Simulation summary

crystal; space group; case; theory; remark; result; measured
Ge2O3; -; Se-for-O substitution in a sheet, 1 out of 18; HSEsol; doubtful; electron affinity 2.16 eV; -
CuInSiSe4; I-4; Ga substituting for Si, 1 in 5; r2SCAN+D4; -; substitution energy 0.22 eV; -
Hf2SnSe6; -; 2D form; LDA; doubtful; calculated widest gap near the Fermi level 0.653 eV; -
Cd2ZnSe3; Cmc21, No. 36; (110) face, thickness t = 8.2 Å; HSE06; -; ionization potential 6.42 eV; -
Pb4SnSe5; C2/m; -; PBEsol; without LO-TO splitting; top optical phonon 137 cm⁻¹; Pb0.8Sn0.2Se (alloy, Fm-3m): highest zone-centre phonon = 49 cm⁻¹ (film, 300 K, infrared reflectance)
ZnHgIn8Sb8Se2; Cm, No. 8; -; r2SCAN; doubtful: it includes the strain energy of another functional's geometry; energy of mixing from HgIn4Sb4Se and ZnIn4Sb4Se in the R3m structure -4.234 meV/atom; -
W3Ru3Pt2; Pmmm; -; r2SCAN+SOC; -; density of states within about 0.4 eV of the Fermi level 0.595 states/eV per atom; -
tetragonal ADA (H6AsNO4); -; C-for-N substitution, 1 out of 4; HSE06; doubtful: it includes the strain energy of another functional's geometry; substitution energy 4.78 eV; -
Ti8N4O; P-4m2; P substituting for N (site 2 of 3), 1 in 8; PET-OMat-S (machine-learned potential); -; substitution energy 3.42 eV; -
Ti3AgS6; P-31c, No. 163; neutral interstitial Ti, 40-site supercell, all Δμ = 0 relative to the elemental phases; PBEsol; -; defect formation energy -1.72 eV; -
Mg4CdTe5; R3m, No. 160; (11-20) face, thickness t = 6.8 Å; HSE06; -; calculated smallest direct gap 2.996 eV; -
VW2TaS8; P3m1, No. 156; neutral W-site vacancy (site 2 of 2), cell size N_atoms = 36; HSE06+D3(BJ); doubtful; net spin moment of the cell 5.712 μB; -